Task: estimate the PBEsol+SOC result for Mn3Co4Ge2 (space group P-3m1).
Answer: average DOS within approximately ±0.2 eV of the Fermi level 0.526 states/eV per atom, largest local spin magnetic moment μ_spin 2.959 μB and largest orbital moment magnitude on any atom 0.042 μB

Task: estimate the PBEsol result for TaPt (space group Pmma) (-2% [001] uniaxial strain).
Answer: average DOS within approximately ±0.2 eV of the Fermi level 0.795 states/eV per atom, average Fermi velocity 3.994 10⁵ m/s, strain energy Es 7.439 meV/atom and uniaxial normal stress (compression negative) -7.606 GPa

Q: What does r²SCAN+SOC give for V8Pd (space group I4/mmm) (P = 3 GPa)?
A: The average DOS within approximately ±0.2 eV of the Fermi level is 0.986 states/eV per atom.

Task: estimate the WC result for Cu2IrAg (space group Pmmm).
Answer: average DOS within approximately ±0.2 eV of the Fermi level 0.887 states/eV per atom and average Fermi velocity 3.599 10⁵ m/s

Q: What does PBEsol give for MgLaSn2 (space group P4/mmm)?
A: The average DOS within approximately ±0.2 eV of the Fermi level is 0.575 states/eV per atom, the G_VRH is 32.74 GPa, the polycrystalline Young's modulus (Hill) is 82.55 GPa, the elastic modulus C11 is 87.23 GPa, the elastic modulus C12 is 36.39 GPa and the elastic modulus C13 is 41.70 GPa.

Q: What does r2SCAN give for Ti2AlSiGe (space group Imm2) (constrained to the Hf2AlSiGe lattice)?
A: The average DOS within approximately ±0.2 eV of the Fermi level is 0.648 states/eV per atom.

Q: What does r2SCAN give for Ga2AlAsBi2 (space group P3m1)?
A: The average DOS within approximately ±0.2 eV of the Fermi level is 0.064 states/eV per atom.

Q: What does OFR2 give for Ti3TaAl2C2 (space group P3m1) (on the lattice of Ti3TaIn2C2)?
A: The average DOS within approximately ±0.2 eV of the Fermi level is 0.382 states/eV per atom.

Task: estimate the MS2 result for MoCu2 (space group Fd-3m) (on the lattice of MoNi2).
Answer: average DOS within approximately ±0.2 eV of the Fermi level 0.793 states/eV per atom

Q: What does MS-PBEl give for Re5Ga (space group Cmmm) (+3% biaxial strain parallel to (100))?
A: The average DOS within approximately ±0.2 eV of the Fermi level is 1.018 states/eV per atom.

Q: What does r²SCAN+rVV10 give for Co3Pt (space group Pm-3m)?
A: The average DOS within approximately ±0.2 eV of the Fermi level is 0.691 states/eV per atom, the average Fermi velocity is 4.144 10⁵ m/s, the degree of spin polarisation around EF is -73.43 % and the largest local spin magnetic moment μ_spin is 2.071 μB.

Task: estimate the LDA result for inverse Heusler Fe2CoSi (-0.75% biaxial strain parallel to (001)).
Answer: average DOS within approximately ±0.2 eV of the Fermi level 0.614 states/eV per atom, average Fermi velocity 2.995 10⁵ m/s, degree of spin polarisation around EF -1.86 %, largest local spin magnetic moment μ_spin 2.444 μB, strain energy Es 0.880 meV/atom and mean in-plane normal stress in the tension-positive convention -1.804 GPa

Task: estimate the r²SCAN+rVV10 result for HfMoSe3Te (space group P3m1).
Answer: average DOS within approximately ±0.2 eV of the Fermi level 0.284 states/eV per atom

Q: What does HSE06 give for Sr2CuRuFe2Si4 (space group C222)?
A: The average DOS within approximately ±0.2 eV of the Fermi level is 0.315 states/eV per atom, the degree of spin polarisation around EF is -6.51 % and the largest local spin magnetic moment μ_spin is 3.200 μB.

Task: estimate the LDA result for D022 MoNi3 (space group I4/mmm).
Answer: average DOS within approximately ±0.2 eV of the Fermi level 0.758 states/eV per atom and average Fermi velocity 3.073 10⁵ m/s

Task: estimate the TPSS result for PtAg3 (space group P4/mmm).
Answer: average DOS within approximately ±0.2 eV of the Fermi level 0.373 states/eV per atom and average Fermi velocity 8.509 10⁵ m/s

Q: What does r2SCAN give for Rh7In (space group Fm-3m)?
A: The average DOS within approximately ±0.2 eV of the Fermi level is 1.015 states/eV per atom.

Q: What does vdW-DF2 give for Ta5Mo2 (space group R-3m)?
A: The average DOS within approximately ±0.2 eV of the Fermi level is 1.081 states/eV per atom.

Q: What does r2SCAN give for Pt2CuAl (space group Cmmm)?
A: The average DOS within approximately ±0.2 eV of the Fermi level is 0.278 states/eV per atom, the average Fermi velocity is 8.056 10⁵ m/s, the unscreened plasma energy averaged over polarisation directions is 6.122 eV, the direction-averaged resistivity scaling figure of merit (ρ0λ) is 11.11 10⁻¹⁶ Ω m² and the energy difference ΔE with respect to the I4/mmm phase is 50.54 meV/atom.

Task: estimate the PBEsol+SOC result for C15 LaRu2 (space group Fd-3m).
Answer: average DOS within approximately ±0.2 eV of the Fermi level 1.474 states/eV per atom

Task: estimate the PBEsol+D3(BJ) result for SnPb2CGe2 (space group I-4m2) (+5.4% shear deformation between [001] and [110]).
Answer: average DOS within approximately ±0.2 eV of the Fermi level 0.279 states/eV per atom

Task: estimate the PBEsol result for In3Pb (space group Pm-3m) (remark: doubtful).
Answer: average DOS within approximately ±0.2 eV of the Fermi level 0.398 states/eV per atom and average Fermi velocity 10.32 10⁵ m/s

Q: What does LDA give for CoNiAgIr (space group Pmm2) (+0.5% [010] uniaxial strain)?
A: The average DOS within approximately ±0.2 eV of the Fermi level is 1.463 states/eV per atom, the average Fermi velocity is 1.954 10⁵ m/s, the degree of spin polarisation around EF is -40.35 % and the largest local spin magnetic moment μ_spin is 1.576 μB.

Task: estimate the PBEsol result for HfAg2In (space group Fm-3m).
Answer: average DOS within approximately ±0.2 eV of the Fermi level 0.349 states/eV per atom, average Fermi velocity 7.127 10⁵ m/s, G_VRH 29.09 GPa, polycrystalline Young's modulus (Hill) 80.94 GPa, elastic modulus C11 132.6 GPa and elastic modulus C12 119.6 GPa

Task: estimate the optB88-vdW result for TiNbNi2Zn2 (space group P-3m1) (+1% uniaxial strain along [1-100]).
Answer: average DOS within approximately ±0.2 eV of the Fermi level 0.466 states/eV per atom

Task: estimate the PBEsol+D3(BJ) result for BaAuSn (space group P63/mmc).
Answer: average DOS within approximately ±0.2 eV of the Fermi level 1.031 states/eV per atom

Task: estimate the LDA result for InSn (space group Pm-3m).
Answer: average DOS within approximately ±0.2 eV of the Fermi level 0.526 states/eV per atom and average Fermi velocity 13.15 10⁵ m/s

Q: What does r2SCAN give for V3Si2 (space group P4/mbm)?
A: The average DOS within approximately ±0.2 eV of the Fermi level is 0.785 states/eV per atom.

Task: estimate the WC result for tungsten (+2.25% [110] uniaxial strain).
Answer: average DOS within approximately ±0.2 eV of the Fermi level 0.475 states/eV per atom, average Fermi velocity 8.089 10⁵ m/s, unscreened plasma energy averaged over polarisation directions 7.680 eV, direction-averaged resistivity scaling figure of merit (ρ0λ) 8.037 10⁻¹⁶ Ω m² and uniaxial normal stress (compression negative) 8.112 GPa
As measured, W (Im-3m) has a product of resistivity and mean free path of 10.1 10⁻¹⁶ Ω m² (film, by Fuchs' model, Fuchs-Sondheimer fit of resistivity against thickness). As measured, unstrained W (Im-3m) has a plasma energy of 6.41 eV (Drude fit by eye to infrared optical constants).

Q: What does PBEsol give for Zr3Ti3Sn2P (space group P-62m) (constrained to the Zr3Ti3Ge2P lattice)?
A: The average DOS within approximately ±0.2 eV of the Fermi level is 0.344 states/eV per atom.

Q: What does r2SCAN give for MgCo3Al2 (space group P4/mmm)?
A: The average DOS within approximately ±0.2 eV of the Fermi level is 0.306 states/eV per atom, the unscreened plasma energy averaged over polarisation directions is 4.489 eV, the free-carrier plasma energy in the ab plane is 4.695 eV, the free-carrier plasma energy in the c direction is 4.043 eV, the direction-averaged resistivity scaling figure of merit (ρ0λ) is 13.82 10⁻¹⁶ Ω m² and the basal-plane resistivity scaling figure of merit (ρ0λ) is 12.56 10⁻¹⁶ Ω m².

Q: What does r2SCAN give for YMgPd6 (space group P4/mmm)?
A: The average DOS within approximately ±0.2 eV of the Fermi level is 0.841 states/eV per atom.